Calculations on rhombohedral Pb7S5Se2 (R3m) with GAM yield a calculated band-gap energy of 1.18 eV.

Calculations on triclinic YCuW2O8 (P-1) with evGW0@r²SCAN yield a calculated band-gap energy of 2.58 eV.

With RS-DDH, we obtain for rhombohedral GdGa3O6 (R3) (uniaxial strain ∥ [0001]: +2.4%) a calculated band-gap energy of 4.80 eV.

Calculations on monoclinic indium(III) sulfide (Cm) with RS-DDH yield a calculated band-gap energy of 2.01 eV. In the lab, In2S3 (β, I41/amd) shows a band gap of 2.0 eV (direct).

With HSE, we obtain for In2PdNi (P4/mmm) (+6.75% shear strain between [001] and [100]) a calculated band-gap energy of 0.00 eV.

Calculations on trigonal RbNaTeCl6 (P312) (-3.6% strain along the [1-100] axis, no transverse cell relaxation) with DD-RSH-CAM yield a calculated band-gap energy of 5.38 eV.

With SOGGA, we obtain for tetragonal VRh2Ga (P4/mmm) a calculated band-gap energy of 0.00 eV.

Calculations on orthorhombic Ti3Fe (Immm) with HSE yield a calculated band-gap energy of 0.00 eV.

With GGA-PBEsol, we obtain for rhombohedral ordered Mg0.4Cd0.2Zn0.4Se (R3m) a calculated band-gap energy of 1.20 eV.

With HSE, we obtain for trigonal TiSi3C4 (P3m1) (uniaxial strain ∥ [0001]: +2.4%) a calculated band-gap energy of 1.46 eV.

With HSE, we obtain for orthorhombic ordered Sn0.5Ge0.5O2 (Cmmm) (+3% (001) biaxial strain) a calculated band-gap energy of 2.61 eV.

Calculations on orthorhombic Sb4Se3 (Pnma) (under 1 GPa) with optB88-vdW yield a calculated band-gap energy of 0.94 eV.

With HISS, we obtain for cubic Rh3Co (Pm-3m) a calculated band-gap energy of 0.00 eV.

With DD-RSH-CAM, we obtain for monoclinic BiInS3 (P21/m) (-1.6% (010) biaxial strain) a calculated band-gap energy of 1.99 eV. As measured, BiInS3 (Pnma) has a band gap of 1.3 eV (film, 500 nm, optical absorption).

With r²SCAN, we obtain for rhombohedral Ca2Mg3Ag (R-3m) a calculated band-gap energy of 0.00 eV.

With MS1, we obtain for tetragonal Cd4SnSe5 (I4/mmm) (uniaxial strain ∥ [110]: -1%) a calculated band-gap energy of 0.00 eV.

With HISS, we obtain for rhombohedral double perovskite Ba2BiTaO6 (+2% (10-10) biaxial strain, out-of-plane dimension fixed) (remark: doubtful: the cells may differ in a second way, such as a distortion that only some of them made, so their differences needn't come from the stated change) a calculated band-gap energy of 4.15 eV. Experiment gives Ba2BiTaO6 (R-3) a band gap of 3.2 eV (film, 40 nm, optical absorption).

Calculations on orthorhombic ZrRhPdAu (Pmmm) (uniaxial strain ∥ [010]: -1.6%) with PBEsol+DMFT yield a calculated band-gap energy of 0.00 eV.

Calculations on rhombohedral lanthanum cobalt oxide with HSE yield a calculated band-gap energy of 2.61 eV. As measured, LaCoO3 (R-3c) has a band gap of 0.3 eV (at an unstated temperature, by optical conductivity).

Calculations on cubic BaSrMnWO6 (F-43m) with WC yield a calculated band-gap energy of 0.21 eV.

With HSE, we obtain for rhombohedral Th2N2ClF (R3m) a calculated band-gap energy of 3.06 eV.

Calculations on tetragonal NbWRu6Si4 (I4/mmm) (uniaxial strain ∥ [001]: +0.5%) with r²SCAN yield a calculated band-gap energy of 0.00 eV.

With HSE, we obtain for tetragonal LaLuCu2O2S2 (P4mm) a calculated band-gap energy of 2.38 eV.

With DD-r²SCANH, we obtain for tetragonal Mg3BeN2O (P4/mmm) a calculated band-gap energy of 3.17 eV.